Calculated properties

- aluminum arsenide, under biaxial strain of -2% in the (001) plane: GLLB-SC theoretical Eg (direct) 3.128 eV; vs measured: unstrained AlAs (zincblende, F-43m): smallest direct gap 3.02 eV (300 K, earlier measurement quoted from literature)
- BaAl2ZrO6 (P21/m): DFT-PBE CBM effective mass 0.65 m₀
- tetragonal BaTiV2O8 (I-4m2, No. 119): SevenNet-l3i5 (machine-learned potential) volume 14.2 A^3/atom
- CaH2O2, nanosheet: PBEsol+U mh* (harmonic average over directions) 1.252 m₀
- L11 PtCu: DFT-PBEsol volume 13.4 A^3/atom
- β-quartz silica, +2% (11-20) biaxial strain, out-of-plane dimension fixed: r2SCAN+D4 CBM effective mass 0.52 m₀; vs measured: SiO2 (amorphous): electron mass 0.5 m_e (film, tunnelling effective mass, thermally grown thin oxide, Fowler-Nordheim tunnelling)
- hexagonal TaWCo6 (P-6m2, No. 187): SCAN formation energy from the elements -0.03 eV per atom
- monoclinic ScInAl2N4 (Pm, No. 6): MACE-MPA-0 (machine-learned potential) volume 12.7 A^3/atom
- CaCO3 (Pnma), +1.6% biaxial strain in the (001) plane: DFT-PBEsol strain energy 1.584 meV per atom, average in-plane stress (tensile positive) 1.344 GPa
- bronze-phase titanium dioxide, under biaxial strain of +1.5% in the (001) plane: DFT (LDA) volume 11.8 A^3/atom; vs measured: unstrained TiO2 (P42/mnm): volume 10.41 Å³/atom (diffraction)
- orthorhombic W3MoSe8 (Pmm2, No. 25): PBE+D3(BJ) mh* (harmonic average over directions) 0.882 m₀
- CaCdMn2Bi4 (Pmm2): DFT-r2SCAN total magnetic moment per atom 0.00 μ_B/atom
- rhombohedral LaAlO3 (R-3c), at 3 GPa: SevenNet-0 (machine-learned potential) volume 11.0 A^3/atom; vs measured: LaAlO3 (R-3c) at ambient pressure: volume 11.05 Å³/atom (diffraction)
- tetragonal Li2MgSn (P4/mmm, No. 123): DFT-PBE (remark: doubtful) average Fermi velocity 9.775 10⁵ m/s
- tetragonal TaRuRhAl (P4mm, No. 99): PET-OMat-S (machine-learned potential) elastic stiffness constant C44 90.02 GPa, Poisson's ratio from the Hill-averaged bulk and shear moduli 0.347, polycrystalline P-wave velocity 5.146 km/s, transverse sound velocity vt of the polycrystalline aggregate 2.492 km/s, θD^el 339.3 K
- orthorhombic Ag3In3AuSb (Pmm2, No. 25): DFT-r2SCAN (remark: doubtful: the k-mesh, or the interpolation on it, may be too coarse) density of electronic states g(E) within roughly 0.2 eV on either side of the Fermi level 0.306 states/eV per atom